We ran GGA-PBEsol on the (11-20) surface plane of chromium diboride (CrB2) (space group R-3m) (4.3 Å thin film) and found that its work function is 5.2 eV. In the lab, CrB2 (P6/mmm) shows a work function of 3.36 eV (probably effective work function, thermionic emission). We ran r²SCAN+D3(BJ) on copper(I) dicyanamide (CuC2N3) (space group Cmcm) and found that its lattice constant a is 3.392 Å, its lattice constant b is 5.817 Å and its lattice constant c is 15.62 Å. In the lab, CuC2N3 (Cmcm) shows a = 3.563, b = 6.111, c = 15.259 Å (293 K, powder X-ray diffraction, on the paper's own axes). We ran GGA-PBEsol on Al substituting for Si in Pd5Si (space group Cmcm) (1 in 6) and found that its substitution energy is -0.2 eV. When SnGePb5Si (space group P222) is calculated with GGA-PBEsol, the density of states within about 0.4 eV of the Fermi level is 0.252 states/eV per atom. When Au5Y4La (110) (space group P4/mmm) (7.5 Å thin film) is calculated with HSE06 (remark: doubtful: it includes the strain energy of another functional's geometry), the surface energy is 1.0 J/m². When Sc2SiGeO7 (space group Imma) is calculated with GGA-PBEsol (remark: doubtful), the mean electron mass is 2.82 electron masses. We ran GFN1-xTB (tight binding) on Mo3WSeS7 (space group Cm) (remark: doubtful: it includes the strain energy of another functional's geometry) and found that its energy of mixing from Mo3WS8 and Mo3WSe8 in the Imm2 structure is -13.52 meV/atom. We ran OFR2 on Nb substituting for Ta in Ta4Mo5 (space group I4/mmm) (1 in 12) and found that its density of states within about 0.4 eV of the Fermi level is 0.688 states/eV per atom. When Pb at the As position (PbAs) (3-fold site) in NiMoAs (space group P-62m) (on 1 of 9 sublattice sites) is calculated with GGA-PBEsol, the substitution energy is 3.0 eV. We ran r²SCAN on VNbNa2S4 (space group P-6m2) and found that its lattice constant a is 3.362 Å and its lattice constant c is 14.03 Å. When Bi at the Ca position (BiCa) in tilasite (MgCaAsO4F) (on 1 of 4 sublattice sites) is calculated with r²SCAN+rVV10, the net spin moment of the cell is 1 μB and the largest spin moment on one atom is 0.270 μB. We ran GGA-PBEsol on FeCd4OTeSe3 (space group P1) and found that its volume is 25 Å³ per atom.